SevenNet-l3i5 (machine-learned potential) run on TaLaO4 [P-4m2, No. 115] finished: mean atomic volume = 13 Å^3/atom; vs expt.: TaLaO4 (Cmc21): volume = 13.63 Å³/atom (diffraction)
PET-OMat-S (machine-learned potential) run on Cd3BeO4 [I-42m, No. 121] finished: G_VRH = 32.00 GPa, Hill-averaged Young's modulus = 87.72 GPa, elastic modulus C11 = 141.2 GPa, elastic modulus C12 = 100.4 GPa, elastic modulus C13 = 100.5 GPa, elastic modulus C33 = 132.8 GPa
DFT (PBE) run on MoW2N3 [P3m1, No. 156], (0001) biaxial strain, ε = +2% finished: calculated Eg = 0.0 eV
DFT (r2SCAN) run on CsCl-type LiPd [Pm-3m] (remark: doubtful: it includes the strain energy of another functional's geometry) finished: formation energy = -0.4 eV/atom